{"formula": "intermetallic AgCuAu3Sn3", "sg": "P3m1, no. 156", "case": "under biaxial strain of +3% in the (10-10) plane", "xc": "PET-OMat-S (machine-learned potential)", "volume per atom [Å³/atom]": 22.2}
{"formula": "manganese copper carbide (Mn2CuC)", "sg": "R-3m, no. 166", "case": "lattice parameters set to Mn2ZnC values", "xc": "optB86b-vdW", "net magnetization [μ_B/atom]": 1.22}
{"formula": "tantalum chromium germanide (TaCr6Ge6)", "sg": "P6/mmm, no. 191", "xc": "PET-OMat-S (machine-learned potential)", "B0 [GPa]": 170}
{"formula": "Sc3IrCuNiAl3", "sg": "P-62m, no. 189", "case": "lattice parameters set to Y3IrCuNiAl3 values", "xc": "DFT (PBEsol)", "density of electronic states g(E) within roughly 0.4 eV on either side of the Fermi level [states/eV per atom]": 0.836}
{"formula": "C16H10ZnN4S4", "sg": "C2, no. 5", "case": "under biaxial strain of +2% in the (010) plane", "xc": "r2SCAN+D3(BJ)-ATM", "theoretical band gap [eV]": 2.90}
{"formula": "BeSnGe2P4", "sg": "I-4, no. 82", "xc": "TM", "remark": "doubtful: it relaxed to a cell whose proportions differ from the given one's by over 8%", "theoretical band gap [eV]": 0.00}
{"formula": "molybdenum oxide (MoO3)", "sg": "P63, no. 173", "xc": "HSE06 hybrid DFT", "theoretical Eg (direct) [eV]": 3.833, "observed": "MoO3 (orthorhombic alpha-MoO3, Pnma): smallest direct gap 3.2 eV (nanostructure, diffuse reflectance spectroscopy)"}
{"formula": "magnesium carbide (MgC12)", "case": "atomically thin sheet", "xc": "r2SCAN+rVV10", "remark": "doubtful: it includes the strain energy of another functional's geometry", "formation energy [eV/atom]": 0.10}
{"formula": "Al3Te2Se2", "sg": "C2/m, no. 12", "case": "under biaxial strain of -0.75% in the (100) plane", "xc": "r2SCAN meta-GGA", "density of electronic states g(E) within roughly 0.2 eV on either side of the Fermi level [states/eV per atom]": 0.212, "strain energy Es [meV/atom]": 0.949, "half-trace of the in-plane stress tensor (compression negative) [GPa]": -0.876}
{"formula": "intermetallic BaNiPb3", "sg": "I4mm, no. 107", "xc": "HSE06 hybrid DFT", "formation energy [eV/atom]": -0.36}
{"formula": "lithium silver scandium selenide (Li3AgSc4Se8)", "sg": "P-3m1, no. 164", "xc": "mBEEF", "me* [mₑ]": 0.60}
{"formula": "HfNiGe", "sg": "P21/m", "xc": "r2SCAN meta-GGA", "formation energy [eV/atom]": -0.78}
{"formula": "Fe6PtPdMn2", "sg": "P4mm", "xc": "HSE06 hybrid DFT", "density of electronic states g(E) within roughly 0.2 eV on either side of the Fermi level [states/eV per atom]": 0.416, "spin polarization near the Fermi level [%]": -46.29, "largest single-site spin moment (m_max) [μ_B]": 3.966}
{"formula": "CoAl2SO8", "sg": "Cmmm, no. 65", "case": "under biaxial strain of +1.6% in the (001) plane", "xc": "PET-OMat-S (machine-learned potential)", "volume per atom [Å³/atom]": 8.9}
{"formula": "strontium nickel tantalum oxide (Sr2NiTaO6)", "sg": "Fm-3m, no. 225", "case": "opposite spins on successive (111) layers", "xc": "r2SCAN meta-GGA", "crystal density [g/cm3]": 7.041, "average nearest-neighbor distance ⟨dNN⟩ [Å]": 2.115}
{"formula": "Pb2SnS3", "sg": "I4/mmm", "xc": "HSE06 hybrid DFT", "theoretical Eg (direct) [eV]": 0.336}
{"formula": "intermetallic FeCo2Ni", "sg": "I-4m2, no. 119", "case": "+1.6% biaxial strain in (001), no Poisson relaxation", "xc": "HISS", "remark": "doubtful: the cells may be in different spin or electronic states, so their differences needn't come from the stated change", "net magnetization [μ_B/atom]": 2.02}
{"formula": "intermetallic AuCu2Li", "sg": "I-4m2, no. 119", "case": "+2.4% biaxial strain in (110), no Poisson relaxation", "xc": "r2SCAN meta-GGA", "average nearest-neighbor distance ⟨dNN⟩ [Å]": 2.652, "minimum distance from Au to its nearest neighbors [Å]": 2.652, "d_max from Au to its first coordination shell [Å]": 2.716}
{"formula": "Ti2FeAuCo2Al2", "sg": "P-4m2", "case": "+0.75% biaxial strain in the (001) plane", "xc": "DFT (PBEsol)", "net magnetization [μ_B/atom]": 0.00}
{"formula": "LaNiRhSn2", "sg": "P4/nmm", "case": "-4.5% biaxial strain in the (001) plane", "xc": "PET-OMat-S (machine-learned potential)", "strain energy Es [meV/atom]": 30.12, "half-trace of the in-plane stress tensor (compression negative) [GPa]": -5.156}
{"formula": "LaRuGe2", "sg": "P21/m", "xc": "r2SCAN meta-GGA", "remark": "doubtful: it includes the strain energy of another functional's geometry", "formation energy [eV/atom]": -0.76}
{"formula": "BaH4O2Br2", "sg": "C2/m, no. 12", "xc": "MACE-MPA-0 (machine-learned potential)", "remark": "doubtful: it relaxed to a cell whose proportions differ from the given one's by over 8%", "volume per atom [Å³/atom]": 23.8}
{"formula": "intermetallic MnNiAl2", "sg": "P4/mmm, no. 123", "xc": "r2SCAN meta-GGA", "frequency of the lowest Γ-point optical mode (negative values denote imaginary frequencies) [cm^-1]": 178.5}
{"formula": "cobalt indium germanide (CoInGe)", "sg": "P4/nmm, no. 129", "xc": "WC", "remark": "doubtful: it includes the strain energy of another functional's geometry", "formation energy [eV/atom]": -0.11}